formula	space group	case	functional	result	observed
Ca4Pd2Au	R-3m	-	r2SCAN	a 5.005 angstrom; length of lattice vector c 24.49 angstrom	-
BiSbSe3	Pmn21, no. 31	V_Se (q = 0) defect (site 3 of 6), supercell size: 40 atoms	r2SCAN+D3(BJ)	average displacement of first-nearest-neighbor atoms away from the defect site -0.205 angstrom; largest displacement of a host atom 0.653 angstrom	-
BaSbAsP	C2, no. 5	-	MACE-MPA-0 (machine-learned potential)	isotropic aggregate VS 1.714 km s⁻¹; Debye temperature ΘD from the average sound velocity 183.8 K	-
GaAl2PAs2	Immm, no. 71	(001) surface plane, 5.7 Å thin film	LDA	vacuum work function 4.95 eV	-
MoFe4	I4/m	-	PBEsol	density of states within about 0.4 eV of the Fermi energy 0.797 states/eV per atom; spin polarisation of the electronic states near the Fermi level 5.59 %; largest single-site spin moment (m_max) 2.190 μ_B	-
GdPS	Pnma	-	r2SCAN	theoretical largest spacing between adjacent energy levels near the Fermi level 0.421 eV; theoretical ε(lowest unoccupied) − ε(highest occupied) 0.421 eV	-
Cs2KAu3C6	C2/m	-	WC	reciprocal of the direction-averaged inverse hole effective mass 0.742 mₑ	-
CaIrNiP2	I-4m2	(100) surface, 3.9 Å film	optB88-vdW	vacuum work function 3.83 eV	-
Pb4AsI5	C2/m, no. 12	(010) surface plane, 8.9 Å thin film	HSE06	VBM depth below vacuum 5.57 eV	-
Sc2Au3In	P-3m1, no. 164	In_Sc (q = 0) defect (next to 8 Au, 3 In and 3 Sc), supercell size: 36 atoms	r2SCAN	density of states within about 0.4 eV of the Fermi energy 0.444 states/eV per atom	-
AgNCO	Cmcm, no. 63	-	HSE06+D3(BJ)	theoretical largest spacing between adjacent energy levels near the Fermi level 3.308 eV; theoretical ε(lowest unoccupied) − ε(highest occupied) 3.308 eV	optical gap = 4.0 eV (optical)
Hf2ZrS2Se4	C2/m, no. 12	2D slab, 1L	r2SCAN+D3(BJ)	conduction band minimum below the vacuum level 5.07 eV	-
ordered YAgSe0.25S0.75Te	Cm, no. 8	-	PBEsol	me* 0.58 mₑ	-
FeNi6	I4/mmm, no. 139	(100) surface plane, 4.9 Å thin film	PBEsol	density of states within about 0.2 eV of the Fermi energy 1.777 states/eV per atom; spin polarisation of the electronic states near the Fermi level -80.99 %; largest single-site spin moment (m_max) 2.873 μ_B	-
BaLa2FeS5	I4/mcm, no. 140	V_Fe (q = 0) defect, supercell size: 36 atoms, reference: pure elements	MACE-MPA-0 (machine-learned potential)	formation energy E_f 0.80 eV	-
beryllium hydride	I-42d, no. 122	(110) surface plane, 8.3 Å thin film	PBEsol	theoretical direct gap Eg,dir 3.949 eV	-